First-principles data

CsSe4 (P21/c)
functional: r2SCAN+rVV10
B_0: 18 GPa

LiGdMo2O8 (P2/c)
functional: r2SCAN+U
average volume per atom: 12.3 A^3/atom

orthorhombic iron tetraboride
functional: r2SCAN
theoretical bandgap energy: 0.00 eV
lab value: band gap = 0 eV (a metal, no gap)

Sr2CaMoO6 (P21/c)
functional: HSE06
theoretical bandgap energy: 3.79 eV
lab value: band gap = 2.7 eV (powder, diffuse reflectance)